Sc2ZrBC3 (P4/mmm), (001) surface by r2SCAN -> surface energy 1.93 J m⁻²
Sc7HfMo12O48 (#1) by r2SCAN -> net magnetic moment μ 0.00 μB/atom
ZrV2Se4 (#12) by r2SCAN -> bulk modulus B 68 GPa
ZrNbO4F (#9) by HSEsol -> volume per atom 12.4 Å3/atom
Fe2P2O7 (#14) by r2SCAN+U -> rigidity modulus 53 GPa, tensile modulus 136 GPa
MgIn2Te4 (#82) by r2SCAN+rVV10 -> net magnetic moment μ 0.00 μB/atom
Ca3SbBr3 (#221) by HSE06 -> computed minimum vertical gap between the valence and conduction bands 2.45 eV, computed E_g^SOC 2.27 eV
Zn4Se3S (#121) by HSE06 -> computed band gap 2.68 eV
Nd2Fe4Co13 (R3m) by r2SCAN -> volume per atom 13.2 Å3/atom
Eu2MgGa3 (Cm) by r2SCAN -> maximum local moment m_max 6.87 μ_B, μ_0M_s 0.00 T, absolute DOS spin polarization at E_F 0.00 %, energy by which FM order is favored over the best competing order -14 meV per magnetic atom
V2Al5Ge5 (Cmcm), (010) surface by PBEsol -> surface energy 1.22 J m⁻²
Cd2ZnO3 (P-3m1) by HSE06+D3 -> formation energy from the elements -1.18 eV/atom
C14 TiZn2 (P63/mmc) by r2SCAN -> net magnetic moment μ 0.46 μB/atom
Ag2InGaTe2Se2 (#5) by r2SCAN+rVV10 -> maximum eigenvalue of the hole effective-mass tensor 0.79 mₑ, splitting between the top two valence bands at the VBM 0.03 eV, minimum splitting between the top two valence bands near the VBM 0.02 eV, energy separation between the VBM and the opposite-spin valence band edge 0.00 eV
Th2Zn2In (Cmmm), (111) surface by r2SCAN -> surface energy 1.21 J m⁻²
Y7WSi8O28 (#1) by r2SCAN0 -> computed band gap 4.38 eV
Ti3Bi (#63) by r2SCAN -> elongation of the Wulff polyhedron 1.35, particle flatness (Wulff model) 1.098, Wulff area ratio A_{hkl}/A_total for the dominant form 40 %, area-weighted mean surface energy from the Wulff construction 1.02 J m⁻², formation energy of a 5 nm nanoparticle 0.012 eV/atom
Ba2TaN3 (#15) by r2SCAN -> E_form of the lowest-energy stoichiometric antisite pair 4.40 eV
Zr7TiV16O56 (#148) by r2SCAN -> volume per atom 17.2 Å3/atom
Ca2Cu2Zn15 (R-3m) by PBEsol -> formation energy from the elements -0.17 eV/atom
CoSn(BO3)2 (R-3) by r2SCAN+U (remark: the magnetic order is undecided) -> maximum local moment m_max 2.66 μ_B, μ_0M_s 0.36 T, energy by which FM order is favored over the best competing order 0.0 meV per magnetic atom; vs measured: saturation moment per atom = 0.213 μB (powder, in a saturating field, 1.8 K, saturation magnetization in fields up to 14 T)
BaMgO2 (P3121), interstitial Na by the study of a defect (r2SCAN, against HSE06's band edges) -> defect formation enthalpy at mid-gap E_F under the growth conditions most favourable to the defect -0.14 eV, energy to form the interstitial from its elemental reservoir at a mid-gap Fermi level -0.14 eV
Cu16HgCd7Si8S32(110) (#8) by r2SCAN -> surface energy 0.32 J m⁻²
RbAg3Cu4Al8Te16 (I-4) by HSEsol -> volume per atom 29.3 Å3/atom